Task: estimate the GFN1-xTB (tight binding) result for Al4PAs2Sb (P-42m) (+2.4% uniaxial strain along [110]).
Answer: energy relative to the unstrained cell 2.137 meV/atom and uniaxial stress, positive in tension 1.322 GPa

Task: estimate the r²SCAN result for Al4P3As (R-3m).
Answer: formation energy -0.35 eV per atom

Q: What does LDA give for rock-salt quicklime (Fm-3m, #225)?
A: The volume is 13.1 Å³ per atom.
As measured, it has a volume of 13.97 Å³/atom (293 K, diffraction).

Q: What does GGA-PBEsol give for NaCaAs (F-43m)?
A: The volume is 27.1 Å³ per atom.

Q: What does HSE give for Na2HgSnS3Te (Cm, #8)?
A: The calculated smallest direct gap is 1.680 eV.

Task: estimate the r²SCAN result for Ta2Co (I4/mcm, #140) (-3% biaxial strain in the (001) plane).
Answer: density of states within about 0.2 eV of the Fermi level 0.807 states/eV per atom, energy relative to the unstrained cell 41.85 meV/atom and mean in-plane stress, positive in tension -15.09 GPa

Q: What does AM05+SOC give for Mn2BiS (R-3m, #166)?
A: The net magnetic moment is 2.10 μB per atom.

Q: What does optPBE-vdW give for Rb2InLaS4 (P2/m, #10)?
A: The hole mass (harmonic mean over directions) is 0.690 m_e.

Task: estimate the HSE result for AgGaSi5 (P4/mmm, #123).
Answer: formation energy 0.56 eV per atom

Task: estimate the HSE result for TaV3Pt4Al4 (P-43m).
Answer: calculated band gap 0.76 eV

Q: What does r²SCAN+rVV10 give for base-centered orthorhombic (BCO) NiTi (-0.5% biaxial strain in the (001) plane)?
A: The volume is 13.3 Å³ per atom.
In experiments on unstrained NiTi (P21/m), the volume is 13.70 Å³/atom (diffraction).

Task: estimate the OFR2 result for ZrTi2C (Cmmm, #65).
Answer: density of states within about 0.2 eV of the Fermi level 0.837 states/eV per atom and mean Fermi velocity 2.834 10⁵ m/s

Q: What does SevenNet-0 (machine-learned potential) give for Na2HgSnS4 (I-4, #82)?
A: The elastic constant C44 is 12.70 GPa, the highest zone-centre vibration of the computed cell is 319.5 cm⁻¹, the Poisson's ratio (Hill average) is 0.373, the longitudinal speed of sound in a polycrystal is 3.280 km/s, the transverse speed of sound in a polycrystal is 1.475 km/s and the elastic Debye temperature is 163.2 K.

Q: What does r²SCAN give for α-PbO2-type stannic oxide (Pbcn, #60)?
A: The lowest optical phonon at the zone centre (negative if imaginary) is 144.4 cm⁻¹, the mean lattice thermal conductivity at 300 K is 27.64 W/(m K) and the mean lattice thermal conductivity at 300 K with a single isotope of each element is 28.67 W/(m K).
In the lab, SnO2 (P42/mnm) shows a thermal conductivity of 30.2 W/(m K) (ceramic, 310.5 K, 98 wt% SnO2, bulk density 6.56 g/cm3).

Task: estimate the revTPSS result for Ni6Zn2C (Fm-3m).
Answer: volume 10.3 Å³ per atom

Task: estimate the GGA-PBEsol result for Cd4S3Se (I4/mmm, #139) (+1% uniaxial strain along [100]).
Answer: calculated band gap 0.00 eV